Calculated properties

DFT-PBEsol run on FeTeS (Pmn21), +6.75% shear strain between [001] and [100] (remark: without LO-TO splitting) finished: highest zone-center phonon frequency = 366 cm-1
WC run on CoCu (R-3m) (remark: without LO-TO splitting) finished: highest zone-center phonon frequency = 276 cm-1
DFT-PBE run on WTiSe₃Te, ultrathin sheet, -0.75% in-plane biaxial strain finished: density of states within about 0.2 eV of the Fermi level = 0.553 states/eV per atom, energy relative to the unstrained cell = 1.474 meV/atom, mean in-plane stress, positive in tension = -0.844 N/m
DFT-PBE run on MgCuSbBr (No. 123) finished: calculated band gap = 0.00 eV
DFT-PBEsol run on Ge₂SnSiO₈ (No. 71) finished: lattice constant a = 5.850 Å, lattice constant b = 6.257 Å, lattice constant c = 6.387 Å, density = 5.967 g/cm³, mean distance to the nearest neighbour = 1.851 Å, shortest distance from Sn to its first shell of neighbours = 2.000 Å
DFT-PBEsol run on RbYS₂ (No. 166), ε_biax = +2% in the (112̄0) plane finished: lowest optical phonon at the zone centre (negative if imaginary) = 68.54 cm⁻¹
DFT-r2SCAN run on BiGe₂SbS₅, ultrathin sheet, fixed InGe₂SbS₅ cell finished: mean distance to the nearest neighbour = 2.685 Å, height between the outermost atoms = 12.97 Å, mean distance from the Bi site to its 6 nearest neighbours = 2.831 Å
DFT (LDA) run on Mn₆ZnGeC₂ (No. 123) finished: density of states within about 0.2 eV of the Fermi level = 0.857 states/eV per atom, spin polarisation near the Fermi level = -18.30 %, largest spin moment on one atom = 1.541 μB, shear modulus (Hill average) = 131.0 GPa, Young's modulus (Hill average) = 335.2 GPa, elastic constant C11 = 538.4 GPa
DFT-PBEsol run on CrNbAs₂Cl₂ (No. 10) finished: density = 5.336 g/cm³, mean distance to the nearest neighbour = 2.432 Å, lattice constant a = 5.916 Å, lattice constant b = 3.301 Å, lattice constant c = 6.505 Å, β of the conventional cell = 116.4 °
DFT-PBE run on SnSiO4 (Pmn21) finished: volume = 10.2 Å³/atom
PET-OMat-S (machine-learned potential) run on Sc₃GaAl₂N₆ (No. 156) finished: lowest optical phonon at the zone centre (negative if imaginary) = 39.40 cm⁻¹
PW91 run on Mo₃Se₄, ultrathin sheet finished: density of states within about 0.2 eV of the Fermi level = 0.575 states/eV per atom
rev-vdW-DF2 run on CuInSn (I4mm) finished: volume = 21.1 Å³/atom
PET-OMat-S (machine-learned potential) run on LaYRu₆Sn₄ (No. 191) finished: lowest optical phonon at the zone centre (negative if imaginary) = -91.54 cm⁻¹
DFT (LDA) run on NiHg₄ (No. 229), P = 6 GPa finished: volume = 20.0 Å³/atom
DFT-r2SCAN run on Sr2HfZrO6 (P21/c) finished: shortest distance from Zr to its first shell of neighbours = 2.094 Å, longest distance from Zr to its first shell of neighbours = 2.103 Å
DFT-r2SCAN run on Sc2InN3 (P4/mmm), +4.5% uniaxial strain along [001] finished: lowest optical phonon at the zone centre (negative if imaginary) = 91.37 cm⁻¹
DFT-PBEsol run on wurtzite zinc monoselenide (No. 186) finished: mean electron effective mass = 0.10 m_e; vs lab value: ZnSe (cubic, F-43m): electron mass = 0.16 m_e
DFT (LDA) run on InGaAlAs₃ (No. 44) (remark: doubtful: it includes the strain energy of another functional's geometry) finished: formation energy = -0.31 eV/atom
PET-OMat-S (machine-learned potential) run on AgSbTe2 (R3m) finished: volume = 37.1 Å³/atom; vs lab value: AgSbTe2 (P4/mmm): volume = 27.91 Å³/atom (293 K, diffraction)
MACE-MPA-0 (machine-learned potential) run on B₆N₅As (No. 155) (remark: doubtful: it includes the strain energy of another functional's geometry) finished: formation energy = -0.67 eV/atom
DFT-PBEsol run on ZnIn2Se4 (I-4) finished: volume = 26.3 Å³/atom; vs lab value: volume = 26.60 Å³/atom (diffraction)
BLYP run on In₂GaAlN₄ (No. 8), uniaxial [100] strain of +2.25% finished: mean electron effective mass = 0.11 m_e
MACE-MPA-0 (machine-learned potential) run on Sr₂HfTiO₆ (No. 87) (remark: without LO-TO splitting) finished: highest zone-center phonon frequency = 795 cm-1